Computed values

r²SCAN+rVV10 gives K2TiS2F2 (C2/m) an E_f of -2.46 eV/atom.
r2SCAN gives monoclinic LaTiBO5 (P21/c) (NSP calculation) an E_f of -3.29 eV/atom.
r²SCAN+rVV10 predicts that orthorhombic Na2VO2N (Cmc21) has an E_f of -1.89 eV/atom.
r2SCAN gives trigonal SrTlGe (P3m1) an E_f of -0.43 eV/atom.
r²SCAN+U gives trigonal Li2NiF6 (P-31m) an E_f of -2.31 eV/atom.
r2SCAN predicts that SnGe2O5 (P-1) has an E_f of -1.61 eV/atom.
r2SCAN predicts that tetragonal LiPb2 (I41/amd) has an E_f of -0.18 eV/atom.
r2SCAN gives C1b MgAgAs an E_f of -0.39 eV/atom.
r2SCAN gives orthorhombic LuNiSn4 (Cmcm) an E_f of -0.33 eV/atom.
r2SCAN gives cubic Mn3GaN (Pm-3m) an E_f of -0.41 eV/atom.
HSE06+D3 gives orthorhombic ZrGeTe4 (Cmc21) an E_f of -0.63 eV/atom.
r2SCAN predicts that Tl2Te3 (Pnma) has an E_f of -0.20 eV/atom. Experiment gives Tl2Te3 (C2/c) a formation enthalpy of -90.2 kJ/mol (at 298 K, by electromotive force measurements).
r2SCAN gives CsIrPtAs2 (I-4m2) an E_f of -0.48 eV/atom.
r2SCAN predicts that tetragonal LiBa2NpO6 (I4/m) has an E_f of -2.94 eV/atom.
r²SCAN+rVV10 gives rhombohedral NaCaF3 (R3c) an E_f of -3.70 eV/atom.
r²SCAN+D4 gives GaSe (P-3m1) an E_f of -0.68 eV/atom. When GaSe (phase not stated) is measured, the formation enthalpy is -35 kcal/mol (298 K, combustion calorimetry).